{"formula": "Ag₄SiSe₄", "sg": "No. 215", "xc": "DFT-r2SCAN", "volume [Å³ per atom]": 23.4}
{"formula": "S₃O₃F₁₀", "sg": "No. 1", "xc": "r2SCAN+D4", "volume [Å³ per atom]": 13.4}
{"formula": "Rb2ZrF6", "sg": "Fm-3m", "xc": "DFT-r2SCAN", "volume [Å³ per atom]": 19.0, "experiment": "Rb2ZrF6 (P-3m1): volume = 17.60 Å³/atom (diffraction)"}
{"formula": "bismuth nickel tantalum oxide Bi₃Ni₂TaO₉", "sg": "No. 164", "xc": "r2SCAN+U", "volume [Å³ per atom]": 12.6}
{"formula": "uranium tantalum carbide UTa₂C₂", "sg": "No. 164", "xc": "DFT-r2SCAN", "volume [Å³ per atom]": 14.2}
{"formula": "Ce-Sc-Ni compound CeScNi₄", "sg": "No. 216", "xc": "DFT-r2SCAN", "volume [Å³ per atom]": 14.3}
{"formula": "NaSrZrSbO6", "sg": "F-43m", "xc": "DFT-r2SCAN", "volume [Å³ per atom]": 13.1}
{"formula": "sodium molybdenum fluoride NaMoF₄", "sg": "No. 14", "xc": "DFT-r2SCAN", "volume [Å³ per atom]": 14.0}
{"formula": "Y₂TeI₄", "sg": "No. 11", "xc": "r2SCAN+D4", "volume [Å³ per atom]": 38.7}
{"formula": "Li₆BN₃", "sg": "No. 166", "xc": "DFT-r2SCAN", "volume [Å³ per atom]": 9.5}
{"formula": "Y-Ni-Al compound Y₆NiAl₂", "sg": "No. 8", "xc": "DFT-r2SCAN", "volume [Å³ per atom]": 26.6}
{"formula": "CsReCl4", "sg": "C2/c", "xc": "r2SCAN+rVV10", "volume [Å³ per atom]": 28.3}
{"formula": "nickel cobalt sulfide NiCo₂S₂", "sg": "No. 5", "xc": "DFT-r2SCAN", "volume [Å³ per atom]": 13.2}
{"formula": "lithium iron nitride Li₃FeN₂", "sg": "No. 72", "xc": "DFT-PBEsol", "volume [Å³ per atom]": 8.8}
{"formula": "Mo-Mn-Co-Ga compound Mo₂MnCo₂Ga", "sg": "No. 166", "xc": "DFT-r2SCAN", "volume [Å³ per atom]": 13.1}
{"formula": "cesium tungsten fluoride CsWF₇", "sg": "No. 160", "xc": "DFT-PBE", "volume [Å³ per atom]": 35.0}